DFT results

DFT (LDA) gives Ni2SiO4 (Fd-3m, no. 227) (+1.6% isotropic strain within the (110) plane) a computed bandgap of 0.38 eV. rVV10 gives Cd4SnTe5 (Immm) (on the lattice of Pb4SnTe5) a density of electronic states g(E) within roughly 0.2 eV on either side of the Fermi level of 0.279 states/eV per atom. hybrid DFT (HSE06) gives HgBe3S2Se2 (Pmm2, no. 25) ((001) in-plane biaxial strain of +1.6%, no out-of-plane cell relaxation) a computed bandgap of 2.35 eV. DFT (LDA) predicts that CaPdCuGe2 (I-4m2) has a computed bandgap of 0.00 eV. Measurements on Li2CdGeSe4 (Pna21) find a band gap of 2.5 eV (powder, diffuse reflectance). MGGAC gives Li2CdGeSe4 (I-42m, no. 121) a computed bandgap of 2.21 eV. DFT (r2SCAN) predicts that ordered In0.2Ga0.8P (R3m, no. 160) (+1% uniaxial deformation along [0001]) has an avg. transverse strain εT of -0.187 %. DFT (PBEsol) predicts that CdZn3O4 (R3m) has a mean atomic volume of 12.7 A^3/atom. hybrid DFT (HSE06) predicts that Pt4SiP (R-3m, no. 166) (constrained to the Rh4SiP lattice) has a computed bandgap of 0.00 eV.